Simulation summary

## AuCu3-type TmPt3
MS2 results
remark: 4f moments left out
magnetic moment per atom: 0.00 μ_B/atom

## szomolnokite (FeSO4·H2O) in #15
r2SCANh results
bulk modulus B0: 52 GPa
measured: bulk modulus 45 GPa (high-pressure diffraction)

## chalcopyrite CdSiP2
DFT-LDA results
elastic stiffness coefficient c33: 117 GPa
elastic stiffness coefficient c44: 57.1 GPa
elastic stiffness coefficient c66: 56.1 GPa

## B1 CaS
RPBE results
long-wavelength transverse optical (TO) phonon frequency: 199 cm⁻¹
measured: zone-centre TO phonon 229 cm⁻¹

## bcc V
DFT-LDA results
bulk modulus B0: 211 GPa
measured: bulk modulus 158 GPa

## RuO2 in #136
HSEsol results
calculated band gap: 0.35 eV
measured: band gap 0 eV (rutile, metallic, no gap)

## YCu2 in #74
RPBE results
unit cell dimension a: 4.327 Å
lattice constant b: 6.963 Å
cell parameter along the c axis: 7.464 Å
measured: a = 4.308, b = 6.891, c = 7.303 Å (diffraction, on the paper's own axes)

## CeRu4P12 in Im-3
BEEF-vdW results
calculated minimum vertical gap between the valence and conduction bands: 0.17 eV
measured: band gap 0.08 eV (filled skutterudite, NMR)

## bütschliite K2Ca(CO3)2
revPBE results
E_f: -1.90 eV per atom

## L21 Ru2MnSi
DFT-LDA results
remark: in its own antiferromagnetic order
magnetic moment per atom: 0.00 μ_B/atom

## Lu2O3 in Ia-3
r²SCAN results
E_f: -3.86 eV per atom
measured: formation enthalpy -448.9 kcal/mol (body-centred cubic, 298.15 K)

## B20 FeGe
optB86b-vdW results
magnetic moment per atom: 0.52 μ_B/atom
measured: saturation moment per atom 0.5 μB (B20, bulk, field-saturated helimagnet)

## Ba4Ge3S9Cl2 in #173
revPBE+D3 results
unit cell dimension a: 9.744 Å
cell parameter along the c axis: 12.003 Å
measured: a = 9.82, c = 12.054 Å (293 K, diffraction)

## β-PbO2
PET-OMATPES (a learned potential that was trained on r2SCAN), at its own relaxed structure and not DFT's results
E_f: -0.94 eV per atom
measured: formation enthalpy -276.65 kJ/mol (298 K)

## Sb2O5 in #15
HSE06, corrected for spin-orbit coupling results
calculated minimum vertical gap between the valence and conduction bands: 2.47 eV

## NaCeP2Se6 in #14
PBE0 results
magnetic moment per atom: 0.10 μ_B/atom

## cubic Cs2AgSbCl6
vdW-DF2 results
E_f: -1.56 eV per atom

## GdPd3 in Pm-3m
B3LYP results
Gd spin moment: 7.02 μB

## Rb2CuCl4 in #64
RPBE results
Cu spin moment: 0.52 μB

## CsCdAuS2 in Cmme, on the r2SCAN+rVV10 structure
G₀W₀@r2SCAN results
calculated minimum vertical gap between the valence and conduction bands: 3.91 eV

## LiBaB9O15 in #167
B3LYP results
calculated band gap: 7.59 eV

## andradite (Ca3Fe2Si3O12)
PBE+D3 results
unit cell dimension a: 12.102 Å
measured: a = 12.04 Å (garnet)

## BaAg2SnS4 in #23
r2SCAN+rVV10 results
E_f: -0.93 eV per atom

## Pb3Bi(PO4)3 in #9, on the r2SCAN structure
G₀W₀@HSE06 results
calculated band gap: 6.38 eV

## KYbSiS4 in #4
BLYP results
remark: in its own antiferromagnetic order
magnetic moment per atom: 0.00 μ_B/atom

## K3NaSn3Se8 in P4/nbm
rev-vdW-DF2 results
volume: 30.3 Å3/atom

## PbTaSe2 in #187
BLYP results
volume: 26.8 Å3/atom
measured: volume 23.96 Å³/atom (diffraction)

## SiP2O7 in Pa-3
BEEF-vdW results
E_f: -2.21 eV per atom

## Cs2CdSn3Se8 in #19
revPBE+D3 results
unit cell dimension a: 7.932 Å
lattice constant b: 12.509 Å
cell parameter along the c axis: 18.484 Å
measured: a = 7.934, b = 12.734, c = 18.539 Å (293 K, diffraction, on the paper's own axes)

## CdI2-type MnI2
B3LYP results
remark: it relaxed far from the starting structure
calculated minimum vertical gap between the valence and conduction bands: 3.94 eV
measured: MnI2 (P-3m1): band gap 4.4 eV (film, 1 layer, scanning tunnelling microscopy and spectroscopy)

## UAl3 in #221
vdW-DF2 results
unit cell dimension a: 4.379 Å
measured: a = 4.28 Å (L1_2 (AuCu3 type))

## K2SiO3 in #14
rev-vdW-DF2 results
calculated minimum vertical gap between the valence and conduction bands: 3.82 eV